DFT results

Task: estimate the optB88-vdW+SOC result for Ga2PtRh3 in P-3m1, No. 164.
Answer: calculated E_gap 0.00 eV

Q: What does HSE06 hybrid DFT give for Ga2In2AsSb3 in Pmm2, No. 25 (+2% biaxial strain in the (100) plane)?
A: The calculated E_gap is 0.00 eV.

Q: What does HSE06 hybrid DFT give for KCsSb2O4 in C2, No. 5?
A: The calculated E_gap is 3.36 eV.

Task: estimate the TASK result for chalcopyrite GaAgSe2 (at 1.5 GPa).
Answer: calculated E_gap 1.57 eV
Experiment gives GaAgSe2 (I-42d) at ambient pressure a band gap of 1.83 eV.

Q: What does HSE06 hybrid DFT give for HfTa2 in P-6m2?
A: The calculated E_gap is 0.00 eV.

Task: estimate the mBEEF result for HfRb2Cl2I4 in C2/m, No. 12 (+1% uniaxial strain along [100], other dimensions held).
Answer: calculated E_gap 2.79 eV

Task: estimate the GAM result for Ga2AsSb in P3m1 (at 6 GPa).
Answer: calculated E_gap 0.00 eV
Experiment gives GaAs0.5Sb0.5 (alloy, F-43m) at ambient pressure a band gap of 0.81 eV.

Q: What does MS1 give for Zr2W2C3 in Imm2 (on the lattice of Ti2W2C3)?
A: The calculated E_gap is 0.00 eV.

Task: estimate the r2SCAN meta-GGA result for GaAl2InAs2Sb2 in Pm, No. 6.
Answer: calculated E_gap 0.41 eV

Q: What does HSE06 hybrid DFT give for ZnPbSSe in P63mc, No. 186 (at 1 GPa)?
A: The calculated E_gap is 1.14 eV.

Task: estimate the DFT (PBEsol) result for MgCaSrPAs in Cmc21, No. 36 (at 0.5 GPa).
Answer: calculated E_gap 1.01 eV

Task: estimate the r2SCAN meta-GGA result for Sc2SiGeO7 in Cm, No. 8 (-1.5% biaxial strain in the (001) plane).
Answer: calculated E_gap 5.11 eV

Task: estimate the GW (G0W0 from HSE06) result for AlIn5P4As2 in P3m1, No. 156 (+2.4% biaxial strain in the (0001) plane).
Answer: calculated E_gap 1.29 eV

Task: estimate the HSE06 hybrid DFT result for CaSn2 in P21/m.
Answer: calculated E_gap 0.00 eV

Task: estimate the HISS result for Ba2Pt in R-3m.
Answer: calculated E_gap 0.00 eV

Task: estimate the HSEsol result for Pt2ZrCa in P4/mmm, No. 123.
Answer: calculated E_gap 0.00 eV